Simulation summary

| formula | symmetry | system | functional | remark | result | lab value |
|---|---|---|---|---|---|---|
| LiZrSb | P4/nmm | - | r2SCAN meta-GGA | - | calculated energy band gap 0.0 eV | - |
| ThOTe | P4/nmm | - | r2SCAN+rVV10 | - | calculated minimum direct energy gap 0.59 eV | optical gap = 1.45 eV (at an unstated temperature, by optical absorption, on a single crystal) |
| Rh2LiB2 | C2/c | - | r2SCAN meta-GGA | - | net magnetic moment μ 0.0 μB per atom | - |
| ScLiSiO4 | Pmn2_1 | - | r2SCAN meta-GGA | - | calculated minimum direct energy gap 3.41 eV | - |
| Pb3Ag2Se4 | R-3m | - | r2SCAN+rVV10 | - | E_f -0.5 eV per atom | - |
| Au3Cs3Sb2 | Cmce | - | r2SCAN meta-GGA | - | density 6.36 g/cc; ΔE vs. competing phases -47 meV atom⁻¹ | - |
| ThCr2Si2-type BaCo2As2 | I4/mmm | - | DFT (PBE) | - | volume per atom 20 Å³/atom | - |
| SnRb4O4 | P-1 | - | DFT (PBE) | - | density 4.09 g/cc; ΔE vs. competing phases -82 meV atom⁻¹; cohesive energy (E_coh) 3.54 eV per atom | - |
| MnLi3Cl6 | C2 | - | r2SCAN+U | - | maximum on-site magnetic moment 3.80 Bohr magnetons; spontaneous magnetization 0.23 T; energy of the lowest non-ferromagnetic order relative to the ferromagnetic state 0.0 meV per magnetic atom | - |
| SmLiO2 | Pnma | - | HSE06 hybrid DFT | 4f levels left out | calculated minimum direct energy gap 4.14 eV | - |
| Fr3Ni2Cl7 | Cmmm | - | r2SCAN+U | - | volume per atom 31 Å³/atom | - |
| AlNaK2As2 | Ibam | - | AFQMC on the volume (against r2SCAN+rVV10) | - | relative AFQMC correction to the equilibrium volume 1.3 % | - |
| Sn2ZnF6 | R3 | - | HSE06+D3 | - | E_f -2.3 eV per atom | - |
| Li7Si2O10As | P2_1 | - | HSE06 hybrid DFT | - | calculated energy band gap 6.7 eV | - |
| L12 Cu3Al | Pm-3m | - | r2SCAN meta-GGA | - | modulus of elasticity in shear 45 GPa | - |
| Mn3ReH2 | P-3m1 | no spin | DFT (PBE) | - | E_f 0.0 eV per atom | - |
| Mn2YGeSi | I4mm | - | r2SCAN meta-GGA | - | volume per atom 17 Å³/atom | - |
| B4P2O11 | C2 | - | r2SCAN meta-GGA | - | net magnetic moment μ 0.0 μB per atom | - |
| Fe2Co2Mg3O8 | C2/m | - | r2SCAN+U | - | calculated minimum direct energy gap 0.74 eV | - |
| Cs2LiAgF6 | P-3m1 | - | r2SCAN meta-GGA | - | calculated minimum direct energy gap 2.43 eV | - |
| Ta2Zn3Al | R-3m | - | r2SCAN meta-GGA | - | modulus of elasticity in shear 118 GPa; elastic modulus 287 GPa | - |
| Cu2O5S | Fddd | - | r2SCAN meta-GGA | - | maximum altermagnetic spin splitting 0.38 eV; average AM spin splitting 0.059 eV; stabilization energy of the best altermagnetic state over the best non-altermagnetic state 6.8 meV per magnetic atom | - |
| MgV2O6 | C2/m | - | DFT (PBE) | - | E_f -2.5 eV per atom | - |
| MnCu3Te4 | P-43m | - | r2SCAN meta-GGA | the magnetic order is undecided | net magnetic moment μ 0.3 μB per atom | - |
| full-Heusler TlNa2Sb | - | - | HSE06 hybrid DFT | - | calculated minimum direct energy gap 0.83 eV | - |
| LaLi3I6 | C2 | - | HSE06 hybrid DFT | - | calculated energy band gap 4.1 eV | - |
| La2SeI4 | C2/m | - | DD-r2SCANH with spin-orbit coupling | - | DD-r²SCANH E_g(min. direct) − E_g(fundamental) 0.41 eV | - |
| MgVO3 | Pnma | - | r2SCAN meta-GGA | - | volume per atom 9 Å³/atom | MgVO3 (Cmmm): volume = 13.88 Å³/atom (diffraction) |
| Os2Cr2V | I4/mmm | - | DFT (PBE) | - | bulk modulus K 291 GPa | - |
| MnS4 | P1 | - | DFT (PBE) | - | volume per atom 28 Å³/atom | - |
| 2H-LiNbSe2 | P63/mmc | - | r2SCAN+rVV10 | - | density 5.95 g/cc; ΔE vs. competing phases -33 meV atom⁻¹; cohesive energy (E_coh) 4.70 eV per atom | - |
| La2NiMnO6 | Pmma | - | r2SCAN meta-GGA | - | net magnetic moment μ 0.0 μB per atom | La2NiMnO6 (P21/c): saturation moment per atom = 0.42 μB (polycrystal, magnetization at 5 K) |